Calculated properties

[MACE-MPA-0 (machine-learned potential)] BaCa2O3 (Immm): bulk modulus B0 = 79 GPa
[MGGAC] tetragonal ZnIn2SnSb4 (I-42m, #121): hole conductivity effective mass (directional harmonic mean) = 0.138 mₑ
[DFT (r2SCAN)] tetragonal YInSc2Te2 (P4mm, #99): lattice parameter a = 4.431 Å, unit-cell edge length c = 8.109 Å, density ρ = 5.724 g/cm³, nearest-neighbor distance averaged over all atoms = 3.037 Å, minimum first-shell distance around In = 3.219 Å, d_max from In to its first coordination shell = 3.982 Å
[DFT (r2SCAN)] trigonal In2GaAl3P6 (P3m1, #156): hole conductivity effective mass (directional harmonic mean) = 0.352 mₑ
[DFT (PBEsol)] InGa2BP4 (R3m) (remark: without LO-TO splitting): highest Γ-point phonon frequency = 708 cm⁻¹
[hybrid DFT (HSE06)] rhombohedral Ga2Al3P2Sb3 (R3m, #160), 1.5 GPa (remark: without LO-TO splitting): highest Γ-point phonon frequency = 397 cm⁻¹
[DFT (r2SCAN)] Ba2ErBiO6 (Fm-3m): mean atomic volume = 15.8 Å³ per atom
[PBEsol+D3(BJ)] trigonal MgZn5S4Se2 (P3m1, #156), (0001) biaxial strain, ε = +1%: E_strain = 1.828 meV atom⁻¹, direction-averaged in-plane stress σip (positive for tension) = 1.385 GPa
[PET-OMAD-S+D3(BJ) (machine-learned potential)] CdI2-type silicon(IV) sulfide, uniaxially strained by +1.5% along [11-20]: E_strain = 2.224 meV atom⁻¹, longitudinal stress in uniaxial tension (+) or compression (−) = 2.845 GPa
[DFT (PBEsol)] β-SbO2 (C2/c) (remark: without LO-TO splitting): highest Γ-point phonon frequency = 757 cm⁻¹
[hybrid DFT (HSE06)] tetragonal K3OI (P4/mmm, #123): mean atomic volume = 30.3 Å³ per atom; vs experimental value: K3OI (Pm-3m): volume 29.49 Å³/atom (diffraction)
[PET-OMAD-S (machine-learned potential)] hexagonal NbAu2 (P6/mmm, #191): enthalpy of formation = -0.20 eV/atom
[SevenNet-0 (machine-learned potential)] tetragonal Na2PbOTe (P4/mmm, #123): GH = 24.00 GPa, isotropic Young's modulus in the Voigt–Reuss–Hill (VRH) scheme = 61.62 GPa, elastic tensor component C11 = 72.34 GPa, elastic tensor component C12 = 35.75 GPa, elastic tensor component C13 = 26.95 GPa, elastic tensor component C33 = 106.6 GPa
[rVV10] trigonal InGeCrF6 (P3, #143): elastic tensor component C44 = 14.33 GPa, largest on-site spin moment = 2.473 Bohr magnetons, VRH Poisson's ratio = 0.261
[HISS] monoclinic Ti2Al5 (C2/m, #12): density of states N(E) averaged over approximately EF ± 0.2 eV = 0.389 states/eV per atom
[HSE03] Ba2FeO2F2 (I4/mmm) (remark: without LO-TO splitting): highest Γ-point phonon frequency = 397 cm⁻¹
[hybrid DFT (HSE06)] monoclinic NiCo5 (P2/m, #10), using the NiCu5 cell parameters: density of states N(E) averaged over approximately EF ± 0.2 eV = 0.202 states/eV per atom, spin polarisation near the Fermi level = 2.95 %, largest on-site spin moment = 2.198 Bohr magnetons
[revTPSS] orthorhombic Zr2VN3 (Immm, #71): density of states N(E) averaged over approximately EF ± 0.2 eV = 0.415 states/eV per atom, spin polarisation near the Fermi level = 27.71 %, largest on-site spin moment = 1.692 Bohr magnetons
[DFT (r2SCAN)] trigonal IrPt2Al2 (P-3m1, #164), 20 GPa: mean atomic volume = 13.9 Å³ per atom
[PBEsol+SOC] AcRhH6 (R-3m): computed minimum direct band gap = 2.269 eV
[BEEF-vdW] monoclinic PdZn5 (P2/m, #10): density of states N(E) averaged over approximately EF ± 0.4 eV = 0.257 states/eV per atom
[PBEsol+D3(BJ)] rhombohedral Sb4SSe3Te2 (R3m, #160): hole conductivity effective mass (directional harmonic mean) = 1.102 mₑ
[DFT (r2SCAN)] cubic ScZr3N (Pm-3m, #221): enthalpy of formation = -0.79 eV/atom
[r2SCAN+SOC] monoclinic Pd3Ag2Sn (P2/m, #10): mean atomic volume = 16.5 Å³ per atom
[DFT (r2SCAN)] tetragonal Mn2AlSi (I4mm, #107) (remark: without LO-TO splitting): highest Γ-point phonon frequency = 488 cm⁻¹
[hybrid DFT (HSE06)] rhombohedral Mg2Zn3Te5 (R3m, #160): computed minimum direct band gap = 2.366 eV
[MS2] BaGaH5 (F-43m) (remark: doubtful: it includes the strain energy of another functional's geometry): enthalpy of formation = -0.28 eV/atom
[r2SCAN+rVV10] trigonal Mo4Se5Te3 (P3m1, #156): lattice parameter a = 3.390 Å, unit-cell edge length c = 27.02 Å, density ρ = 7.172 g/cm³, nearest-neighbor distance averaged over all atoms = 2.595 Å
[hybrid DFT (HSE06)] monoclinic Cd3Zn2Se3STe (Cm, #8), uniaxially strained by -1% along [010]: computed E_gap = 1.24 eV
[DFT (r2SCAN)] monoclinic Ge2Zn3O5 (Cm, #8) (remark: doubtful: two programs disagree under PBEsol): mean atomic volume = 13.5 Å³ per atom
[hybrid DFT (HSE06)] orthorhombic Cs2Ag2TiTe4 (C222, #21) (remark: doubtful): hole conductivity effective mass (directional harmonic mean) = 0.712 mₑ
[DFT (r2SCAN)] tetragonal Cu4ZrS4 (I-42m, #121), (110) biaxial strain, ε = -1.6%: perpendicular strain ε⊥ along the (110) normal = 1.274 %